{"compound": "SrBaPbF6", "space_group": "P3m1", "method": "DFT (PBE)", "V/N [Å^3/atom]": 18.7}
{"compound": "LuLaN2", "space_group": "P4/mmm, No. 123", "method": "DFT-LDA", "V/N [Å^3/atom]": 15.4}
{"compound": "Mg3Sb2", "space_group": "Pn-3m, No. 224", "method": "SCAN", "V/N [Å^3/atom]": 28.9, "measured": "Mg3Sb2 (P-3m1): volume = 26.18 Å³/atom (diffraction)"}
{"compound": "GaAlNAs", "space_group": "R3m", "method": "PET-OMAD-S (machine-learned potential)", "V/N [Å^3/atom]": 16.0}
{"compound": "Na2ClF", "space_group": "P4/mmm", "method": "MACE-MPA-0 (machine-learned potential)", "V/N [Å^3/atom]": 19.1}
{"compound": "InAlGa2As3Sb", "space_group": "Pmm2, No. 25", "method": "PET-OMAD-S (machine-learned potential)", "V/N [Å^3/atom]": 25.4}
{"compound": "TaTi2Ge3", "space_group": "P2/c, No. 13", "method": "BLYP", "V/N [Å^3/atom]": 18.2}
{"compound": "NiAs-type BiPt", "method": "PET-OMat-S (machine-learned potential)", "V/N [Å^3/atom]": 23.6, "measured": "volume = 22.13 Å³/atom (diffraction)"}